Computed values

| Crystal | Symmetry | Theory | Remark | Formation energy from the elements [eV per atom] | measured |
|---|---|---|---|---|---|
| ScGaO3 (scandium gallium oxide) | #161 | optB88-vdW | doubtful: it includes the strain energy of another functional's geometry | -2.94 | - |
| Al5BSb6 | #156 | LAK | - | -0.03 | - |
| ZrTiSiGe | #47 | DFT (PBE) | doubtful: it includes the strain energy of another functional's geometry | -0.52 | - |
| Mg2CuO3 (magnesium copper oxide) | #71 | DFT (PBEsol) | - | -1.84 | - |
| TiNbCo4 intermetallic | #166 | DFT-LDA | doubtful: it includes the strain energy of another functional's geometry | -0.32 | - |
| Hg4ZnS2Te3 | R3m | DFT (PBE) | - | -0.17 | - |
| Nd2MnGe2P | #58 | DFT (PBE) | - | -0.74 | - |
| CuCa2GaSe4 | I-42m | r2SCAN meta-GGA | - | -1.20 | - |
| MoNiCu intermetallic | #156 | r2SCAN meta-GGA | doubtful: it includes the strain energy of another functional's geometry | 0.27 | - |
| Si2GeP4 | #11 | r²SCAN+rVV10 | doubtful: it includes the strain energy of another functional's geometry | 0.15 | - |
| In4NAs3 | #38 | PET-OMAD-S (machine-learned potential) | - | -0.01 | - |
| PbGe4STe4 | R3m | DFT-LDA | doubtful: it includes the strain energy of another functional's geometry | -0.14 | - |
| AgCrWS4 (silver chromium tungsten sulfide) | #10 | r2SCAN meta-GGA | doubtful: it includes the strain energy of another functional's geometry | -0.56 | - |
| MgGeO3 | #8 | DFT (PBE) | - | -1.94 | MgGeO3 (phase not stated): formation enthalpy -1208.3 kJ/mol (298 K) |
| Zr2N2O | I4/mmm | DFT-LDA | doubtful: it includes the strain energy of another functional's geometry | -2.44 | - |
| SbTeI | P21/c | PBE+D4 | doubtful: it includes the strain energy of another functional's geometry | -0.33 | SbTeI (C2/m): formation enthalpy -55.9 kJ/mol (at 298 K, by electromotive force measurements) |